Simulation summary

Task: estimate the r2SCAN result for zinc-blende ZnSe (+2.25% [110] uniaxial strain).
Answer: strain energy per atom 2.832 meV atom⁻¹ and stress along the uniaxial loading direction (positive for tension) 1.760 GPa

Task: estimate the optB88-vdW result for B2 nickel monoaluminide (Pm-3m) (+2% [110] uniaxial strain).
Answer: atomic volume 12 Å^3/atom
Experimentally, unstrained NiAl (Pm-3m) has a volume of 11.96 Å³/atom (diffraction).

Q: What does PET-MAD-S 1.6 (machine-learned potential) give for FrScTe<sub>2</sub> (P6<sub>3</sub>/mmc)?
A: The elastic modulus C<sub>44</sub> is 16.04 GPa, the Poisson's ratio (Voigt–Reuss–Hill average) is 0.257, the longitudinal sound speed in the polycrystalline material is 3.005 km s⁻¹, the isotropic aggregate V<sub>S</sub> is 1.718 km s⁻¹ and the Debye temperature Θ<sub>D</sub> from the average sound velocity is 170.9 K.

Q: What does MACE-MPA-0 (machine-learned potential) give for InPtAl<sub>5</sub> (P4/mmm) (remark: without LO-TO splitting)?
A: The highest optical phonon frequency at Γ is 281 cm^-1.

Q: What does HISS give for AlPt<sub>2</sub>In (Cmcm)?
A: The atomic volume is 17 Å^3/atom.

Q: What does HSE06 give for Fr<sub>2</sub>BiP<sub>2</sub> (Fmmm)?
A: The atomic volume is 44 Å^3/atom.

Q: What does r2SCAN give for BaMgN<sub>12</sub> (F222)?
A: The highest Γ-point phonon frequency of the simulation cell is 2171 cm^-1.

Task: estimate the PBEsol result for MgCd<sub>4</sub>TeS<sub>4</sub> (Imm2).
Answer: atomic volume 26 Å^3/atom

Task: estimate the r2SCAN result for TaW<sub>2</sub>NbP<sub>4</sub> (P-6m2).
Answer: basal-plane ρ<sub>e</sub>-ph at 300 K 19.66 micro-ohm cm, λ 0.322 and electron mean free path (EMFP) at 300 K 8.155 nm

Q: What does r²SCAN+SOC give for Zr<sub>2</sub>Nb<sub>2</sub>SnGe (Cmcm)?
A: The atomic volume is 20 Å^3/atom.

Task: estimate the PBEsol result for Fe<sub>3</sub>MnB<sub>2</sub> (Fmm2).
Answer: formation energy from the elements -0.4 eV atom⁻¹

Q: What does WC give for Pd<sub>4</sub>Se (P-42<sub>1</sub>c) (under biaxial strain of -3% in the (001) plane)?
A: The DOS within ~0.2 eV of E<sub>F</sub> is 0.465 states/eV per atom.

Q: What does r2SCAN give for Yb<sub>2</sub>AgRu<sub>3</sub>Si<sub>4</sub> (C222)?
A: The DOS within ~0.4 eV of E<sub>F</sub> is 2.344 states/eV per atom, the highest Γ-point phonon frequency of the simulation cell is 427.1 cm^-1 and the alloy formation enthalpy from the I4/mmm parent compounds YbRu<sub>2</sub>Si<sub>2</sub> and YbAg<sub>2</sub>Si<sub>2</sub> is 22.93 meV atom⁻¹.

Task: estimate the r2SCAN result for Cu2Au2Ag (C2/c) (-0.75% biaxial strain in the (001) plane) (remark: without LO-TO splitting).
Answer: highest optical phonon frequency at Γ 202 cm^-1

Q: What does HSE06+D3 give for CdI2-type VI2 (P-3m1) (+3% uniaxial strain along [1-100])?
A: The magnetic moment is 1.0 μB per atom.

Q: What does MACE-MPA-0+D3(BJ) (machine-learned potential) give for w-BN (P63mc) (remark: without LO-TO splitting)?
A: The highest optical phonon frequency at Γ is 1096 cm^-1.
In the lab, BN (hexagonal layered (h-BN), P63/mmc) shows a highest zone-centre phonon of 1365 cm⁻¹ (powder, Raman spectroscopy).

Q: What does HSE12s+SOC give for A15 trichromium silicide?
A: The calculated electronic band gap is 0.0 eV.
When it is measured, the band gap is 0 eV (A15, metallic, no gap).

Task: estimate the PBEsol result for Al5PAsSb3 (Imm2) (remark: doubtful).
Answer: average high-frequency dielectric constant 10.98, average lattice thermal conductivity at 300 K 19.39 W m-1 K-1, orientation-averaged phonon thermal conductivity at 300 K for isotopically pure material 19.58 W m-1 K-1 and n<sub>avg</sub> (long-wavelength limit, mean over directions) 3.314

Q: What does HSE06 give for cubic Laves phase LaIr<sub>2</sub>?
A: The atomic volume is 19 Å^3/atom.
Experiment gives it a volume of 18.92 Å³/atom (diffraction).

Task: estimate the LAK result for CsLiTeBr<sub>6</sub> (P312) (remark: doubtful).
Answer: hole effective mass (harmonic mean over directions) 6.962 m_0

Task: estimate the r2SCAN result for PbGe3Si2N8 (R3m).
Answer: atomic volume 10 Å^3/atom

Task: estimate the rVV10 result for PtAlF<sub>6</sub> (C2/m) (remark: without LO-TO splitting).
Answer: highest optical phonon frequency at Γ 633 cm^-1

Q: What does r²SCAN0+SOC give for HP-bismuth trioxide (under biaxial strain of -1.6% in the (0001) plane)?
A: The calculated electronic band gap is 3.7 eV.
When unstrained Bi2O3 (α, monoclinic, P21/c) is measured, the band gap is 2.85 eV.

Q: What does r2SCAN give for MgZnTe<sub>2</sub> (P-4m2) (SL with (m, n) = (4, 4))?
A: The density is 4.606 g/cm³, the average nearest-neighbour interatomic distance is 2.717 angstrom, the cell parameter a is 4.431 angstrom, the c-axis length is 25.34 angstrom, the mean separation ⟨d⟩ between zinc and its 4 closest neighbors is 2.668 angstrom and the mean separation ⟨d⟩ between magnesium and its 4 closest neighbors is 2.780 angstrom.